Benchmark for C3H7ClOSn (P21/c)

Volume. Calculations give 11.03 Å³/atom with r²SCAN+rVV10. Measurements give 11.52 Å³/atom (150 K, diffraction).